Crystal & Symmetry & Method & Volume [Å³/atom] & experimental value \\
\hline
Cs$_2$As$_4$O$_7$ & Pmma, no. 51 & r2SCAN+rVV10 & 23.0 & - \\
CoSeI & Pmmn, no. 59 & r2SCAN+rVV10 & 23.9 & - \\
GeAs2 & Pmc21 & optB86b-vdW & 25.0 & - \\
CsHfS$_2$ & R$\bar{3}$m, no. 166 & DFT (PBE) & 25.0 & - \\
MoFeGa$_6$ & Pmn2$_1$, no. 31 & DFT (r2SCAN) & 17.8 & - \\
TlAgSe & Pnma, no. 62 & hybrid DFT (HSE06) & 25.1 & volume = 25.11 Å³/atom (diffraction) \\
CaIrGe2 & Cmcm & DFT (r2SCAN) & 20.0 & - \\
CaMg$_4$Pb$_2$Ge & P4/mmm, no. 123 & DFT (r2SCAN) & 25.7 & - \\
Cs$_2$NiI$_6$ & I4/mmm, no. 139 & r2SCAN+rVV10 & 39.5 & - \\
Na$_2$TiO$_3$ & C2/c, no. 15 & DFT (r2SCAN) & 13.2 & - \\
BaAg$_2$Tl & Pmma, no. 51 & DFT (PBEsol) & 26.5 & - \\
Mg$_2$NbN$_3$ & Cc, no. 9 & r2SCAN+rVV10 & 10.4 & - \\